At the PBEsol level, Sn6AgNi2 in C2/m (+0.75% (001) biaxial strain) shows a DOS near E_F (about ±0.2 eV) of 0.438 states/eV per atom, an E(ε) − E(0) of 0.558 meV/atom and a mean in-plane normal stress in the tension-positive convention of 0.469 GPa. At the r2SCAN+rVV10 level, TiSnSSe3 in Pm shows a mean atomic volume of 23.9 Å³ per atom. At the PBEsol level, Bi2CaSiO6 in R3 (remark: doubtful) shows a conduction-band effective mass of 0.79 m_0. At the HSE06 level, ytterbium(II) chloride in Pnnm (keeping the YbBr2 lattice) shows a θ_D from elastic constants of 172.5 K. According to PET-OMat-S (machine-learned potential), AlMn3Mo2 in Cmmm has an isotropic shear modulus μ (Hill approximation) of 105.4 GPa, a modulus of elasticity (Hill average) of 273.4 GPa, a Poisson's ratio (Voigt–Reuss–Hill average) of 0.297, a longitudinal wave velocity of the polycrystalline aggregate of 6.666 km s⁻¹, a transverse acoustic velocity v_T in polycrystalline form of 3.580 km s⁻¹ and a θ_D from elastic constants of 507.3 K. At the HSE12+SOC level, Al4PdSc5 in P4/mmm (remark: doubtful) shows a DOS near E_F (about ±0.2 eV) of 0.255 states/eV per atom. According to LDA, AlCoFe6 in P4/mmm has a mean atomic volume of 10.8 Å³ per atom. In the lab, SnO (P4/nmm) shows a volume of 17.48 Å³/atom (diffraction). At the PBEsol level, tin monoxide in P-62m shows a mean atomic volume of 16.5 Å³ per atom. According to PBEsol, Fe2Ru2V3 in C2/m (parallel spins) has a maximum local spin moment of 1.601 Bohr magnetons. According to r²SCAN, corundum-type indium(III) sulfide (-0.75% strain applied along the [0001] axis) has a conduction-band effective mass of 0.10 m_0. At the r²SCAN level, Hf2Pt2GaBi in Cm shows a theoretical density of 13.53 g/cm³ and a nearest-neighbor distance averaged over all atoms of 2.655 Å. According to r²SCAN, CoNi2Cu2 in P-3m1 has a net spin moment of 0.63 μB per atom. According to r²SCAN, Pt2Nb3W3 in Pmm2 has a mean atomic volume of 16.4 Å³ per atom. At the r²SCAN level, Cr2OTeCl2 in Pmmn (at 1 GPa) shows a DOS near E_F (about ±0.4 eV) of 0.386 states/eV per atom, a spin polarization ratio near the Fermi energy of 89.03 % and a maximum local spin moment of 3.176 Bohr magnetons. At the r²SCAN level, Al2CuCoRh2Ti2 in P-4m2 shows a net spin moment of 0.17 μB per atom. According to SCAN+rVV10, BiVLuO in Pmma has a maximum local spin moment of 2.436 Bohr magnetons.